Simulation summary

## monoclinic W₃Se₅Te (Cm)
PET-OMat-S+D3(BJ) (machine-learned potential) results
average volume per atom: 20.9 Å3/atom

## orthorhombic RhCu₆Ag₂ (Imm2)
HSE results
average volume per atom: 13.5 Å3/atom

## tetragonal Nb₃Ru₄Al (P4/mmm)
GGA-PBEsol results
average volume per atom: 14.9 Å3/atom

## monoclinic LaInZnTe₃ (P2₁/m)
r²SCAN results
average volume per atom: 35.9 Å3/atom

## rhombohedral MgCd₂Hg₂Te₅ (R3m)
HSE results
average volume per atom: 35.0 Å3/atom

## Heusler HfNi₂Sn
GGA-PBEsol results
average volume per atom: 14.9 Å3/atom
expt.: volume = 15.19 Å³/atom (diffraction)

## monoclinic ZrSnS₄ (P2₁/m)
HSE06+D3 results
average volume per atom: 23.5 Å3/atom

## MgZn2V2O8 (C2/m)
HISS results
average volume per atom: 10.9 Å3/atom

## monoclinic LaSbP₂ (Cm)
GGA-PBEsol results
average volume per atom: 23.5 Å3/atom

## trigonal SiGeBi₂Te₆ (P31m)
rev-vdW-DF2 results
average volume per atom: 33.8 Å3/atom

## monoclinic InGaSe₃ (C2/m)
rVV10 results
average volume per atom: 27.4 Å3/atom

## Cs3K2LiBi2 (R-3m)
rev-vdW-DF2 results
average volume per atom: 44.8 Å3/atom

## orthorhombic Ga₃AlSb₂As₂ (Amm2)
MACE-MPA-0 (machine-learned potential) results
average volume per atom: 26.6 Å3/atom

## tetragonal MoRh₃Al₂ (P4/mmm)
GGA-PBEsol results
average volume per atom: 13.5 Å3/atom

## SnPt2O6 (C2/m)
SevenNet-l3i5+D3(BJ) (machine-learned potential) results
average volume per atom: 12.7 Å3/atom

## orthorhombic NbCrMo (Imma)
GGA-PBEsol results
average volume per atom: 15.1 Å3/atom